DFT results

With PBEsol, we obtain for Ba₂TiPbO₆ (space group Fm3̄m) (remark: doubtful: the cell's symmetry or starting geometry may have kept it from a lower structure) a lattice parameter along the a axis of 8.232 Å.

With PBE, we obtain for Fe₃Co₂Ni₇ (space group Pmmm) a lattice parameter along the a axis of 3.513 Å, a lattice parameter b of 3.596 Å, a c of 10.52 Å, a density of 8.698 g/cm3 and a mean nearest-neighbour distance of 2.477 Å.

Calculations on DyNbO₄ (space group I4₁/amd) with PBEsol yield a lattice parameter along the a axis of 7.237 Å, a c of 6.611 Å, a density of 6.128 g/cm3 and a mean nearest-neighbour distance of 1.913 Å.

Calculations on PdNi₇Ge₄Si₄ (space group Pm) (+0.75% biaxial strain in the (001) plane) with PBE yield a lattice parameter along the a axis of 5.857 Å, a lattice parameter b of 3.425 Å, a c of 10.72 Å, a density of 7.104 g/cm3, a mean nearest-neighbour distance of 2.344 Å and a min. Si–1NN distance of 2.297 Å.

With PBE, we obtain for ScCu₄In₃O₈ (space group C2/m) (+1.6% biaxial strain in the (001) plane) a lattice parameter along the a axis of 12.01 Å, a lattice parameter b of 3.370 Å, a c of 11.38 Å, a density of 5.664 g/cm3, a mean nearest-neighbour distance of 1.955 Å and a min. Sc–1NN distance of 2.142 Å.

With PBE, we obtain for AgCuAu₂Sn₂ (space group Immm) (+0.75% uniaxial strain along [001]) a lattice parameter along the a axis of 4.027 Å, a lattice parameter b of 4.274 Å, a c of 13.88 Å, a density of 11.15 g/cm3, a mean nearest-neighbour distance of 2.785 Å and a min. Sn–1NN distance of 2.792 Å.

Calculations on Ta₂Nb₃C₂N₃ (space group Amm2) (+2% biaxial strain in the (001) plane) with r2SCAN yield a lattice parameter along the a axis of 2.926 Å, a lattice parameter b of 3.054 Å, a c of 25.56 Å, a density of 10.28 g/cm3, a mean nearest-neighbour distance of 2.246 Å and a min. N–1NN distance of 2.206 Å.

With PBEsol, we obtain for ordered Ge₀.₂₅Si₀.₇₅O₂ (space group Fmm2) a lattice parameter along the a axis of 5.335 Å, a lattice parameter b of 12.78 Å, a c of 13.03 Å, a density of 2.130 g/cm3 and a mean nearest-neighbour distance of 1.620 Å.

Calculations on AuCuIn (space group Cmcm) (+1% biaxial strain in the (001) plane) with PBE yield a lattice parameter along the a axis of 3.294 Å, a lattice parameter b of 14.51 Å, a c of 4.470 Å, a density of 11.67 g/cm3, a mean nearest-neighbour distance of 2.778 Å and a min. Cu–1NN distance of 2.764 Å.

With PBE, we obtain for ZrVW (space group Imma) (+2.4% biaxial strain in the (010) plane) a lattice parameter along the a axis of 5.438 Å, a lattice parameter b of 5.170 Å, a c of 7.659 Å, a density of 10.06 g/cm3, a mean nearest-neighbour distance of 2.779 Å and a min. Zr–1NN distance of 3.072 Å.

With PBE, we obtain for PtNi₃Si₄ (space group P4mm) a lattice parameter along the a axis of 3.239 Å, a c of 9.592 Å, a density of 7.977 g/cm3 and a mean nearest-neighbour distance of 2.335 Å.

Calculations on PtSn₄ (space group Ccce) with PBEsol yield a lattice parameter along the a axis of 6.425 Å, a lattice parameter b of 11.36 Å, a c of 6.420 Å, a density of 9.492 g/cm3 and a mean nearest-neighbour distance of 2.787 Å. When PtSn4 (Ccce) is measured, a = 6.418, b = 11.366, c = 6.384 Å (orthorhombic PtSn4, Ccce setting, diffraction refinement, on the paper's own axes).